Computed values

[r2SCAN] orthorhombic NbSi2 [Cmcm]: volume per atom = 15.0 Å3/atom [experiment: NbSi2 (P6222): volume = 14.60 Å³/atom (diffraction)]
[PBEsol] tetragonal BiLaOPt [P4/nmm]: heat of formation = -1.68 eV atom⁻¹
[PET-OMat-S (machine-learned potential)] orthorhombic AuCo2Zr2 [Immm]: lowest zone-center optical phonon frequency (negative if imaginary) = 100.2 cm-1
[HSE06] rhombohedral AmBi [R-3m]: magnetic moment = 0.00 μB per atom
[PBEsol] Cr4AgCdSe8 [F-43m]: volume per atom = 21.2 Å3/atom
[PBEsol+D3] triclinic CdHg2Se2Te3Zn2 [P1], P1 ordered phase, 59% dissimilar pairs (remark: doubtful: it includes the strain energy of another functional's geometry): heat of formation = -0.24 eV atom⁻¹
[PBEsol] tetragonal Ga4InIrNd [P4/mmm]: theoretical density = 9.101 g cm⁻³, ⟨d_NN⟩ = 2.707 Å, lattice parameter a = 4.419 Å, cell length c = 6.821 Å, mean Nd-site bond distance (CN = 14) = 3.120 Å
[HSE06] monoclinic Cu2HfTe3 [C2/m]: lattice parameter a = 20.38 Å, lattice constant b = 4.088 Å, cell length c = 7.297 Å, theoretical density = 7.591 g cm⁻³, ⟨d_NN⟩ = 2.624 Å, lattice angle β of the conventional cell = 97.66 degrees [experiment: a = 20.188, b = 4.054, c = 7.216 Å (crystal structure determination, on the paper's own axes)]
[PBEsol] trigonal AgCdNaSSe [P3m1], uniaxial strain ∥ [1-100]: -1.5%: volume per atom = 22.2 Å3/atom
[PBEsol] cubic Nb3W5 [Im-3m]: electronic DOS in a window of about ±0.2 eV centered on the Fermi energy = 0.465 states/eV per atom
[MACE-MPA-0 (machine-learned potential)] UCuAs2 [P4/nmm]: volume per atom = 18.7 Å3/atom
[PET-OMat-S (machine-learned potential)] Ga5AlAs4Sb2 [P3m1], -1.2% biaxial strain in the (0001) plane: E(ε) − E(0) = 3.001 meV/atom, half-trace of the in-plane stress tensor (compression negative) = -1.567 GPa
[BEEF-vdW] tetragonal Cl4FNa2Ti [P4/mmm]: magnetic moment = 0.12 μB per atom
[r2SCAN] SrSbS4 [P-1], +1.5% biaxial strain in the (001) plane: lattice parameter a = 5.649 Å, lattice constant b = 7.091 Å, cell length c = 8.366 Å, theoretical density = 3.530 g cm⁻³, ⟨d_NN⟩ = 2.429 Å, minimum distance from S to its nearest neighbors = 2.076 Å
[r2SCAN] CaLa2O4 [Fd-3m]: direction-averaged hole mass m_h (harmonic mean) = 2.369 mₑ, VRH shear modulus G = 36.60 GPa, modulus of elasticity (Hill average) = 97.47 GPa, c11 = 137.4 GPa, c12 = 75.90 GPa
[SevenNet-l3i5 (machine-learned potential)] tetragonal AgIn5 [I4/mcm]: lowest zone-center optical phonon frequency (negative if imaginary) = 25.17 cm-1
[RPA@r2SCAN] trigonal Ga2NP3Sb2 [P3m1]: heat of formation = 0.11 eV atom⁻¹
[rev-vdW-DF2] tetragonal AsS2 [P4_2nm]: volume per atom = 27.4 Å3/atom
[WC] trigonal AlAsInP [P3m1]: heat of formation = -0.34 eV atom⁻¹
[PET-OMat-S (machine-learned potential)] cubic MnZn12 [Im-3]: speed of sound (longitudinal, polycrystalline) = 3.601 km/s, polycrystalline shear wave velocity = 1.435 km/s, Debye temperature derived from elastic moduli = 194.8 K
[r2SCAN+rVV10] Pd2Se3 [R-3m]: electronic DOS in a window of about ±0.2 eV centered on the Fermi energy = 0.509 states/eV per atom
[r2SCAN] trigonal AuF6Ru [P-31c]: magnetic moment = 0.38 μB per atom
[HSE06] monoclinic CaGe3Te4 [Pm]: theoretical density = 5.580 g cm⁻³, ⟨d_NN⟩ = 2.807 Å, lattice parameter a = 4.317 Å, lattice constant b = 4.266 Å, cell length c = 12.55 Å, lattice angle β of the conventional cell = 98.33 degrees
[HSE06] NiCu6 [Fmmm]: electronic DOS in a window of about ±0.2 eV centered on the Fermi energy = 0.296 states/eV per atom
[vdW-DF-C09] cubic Ag2CaGe [Fm-3m]: lowest zone-center optical phonon frequency (negative if imaginary) = 92.39 cm-1
[PBEsol] KFeSe2 [C2/c]: magnetic moment = 0.00 μB per atom
[r2SCAN+rVV10] HfVS3Te [P3m1], +1.5% biaxial strain in the (0001) plane: magnetic moment = 0.20 μB per atom
[MN12-SX] tetragonal Au4Ba2GaZn3 [P-4m2]: theoretical electronic band gap = 0.00 eV
[HSE06+BSE] tetragonal ordered Si0.5Ge0.5O2 [I-4], shear strain of +1.8% between the [100] and [001] directions: electron–hole binding energy of the lowest direct excitonic state = 1.472 eV, n(589 nm) with excitonic effects = 1.644
[PET-OMat-S (machine-learned potential)] A15 Nb3Sb, uniaxial strain ∥ [001]: -1%: E(ε) − E(0) = 0.935 meV/atom, tension-positive uniaxial stress = -1.517 GPa
[HSE06] rhombohedral BaGaLi2 [R-3m] (remark: doubtful: it includes the strain energy of another functional's geometry): heat of formation = -0.20 eV atom⁻¹
[HSE06] orthorhombic Ag2GeS3 [Cmc2_1], uniaxial strain ∥ [010]: -2.4%: volume per atom = 22.5 Å3/atom [experiment: unstrained Ag2GeS3 (Cmc21): volume = 22.06 Å³/atom (diffraction)]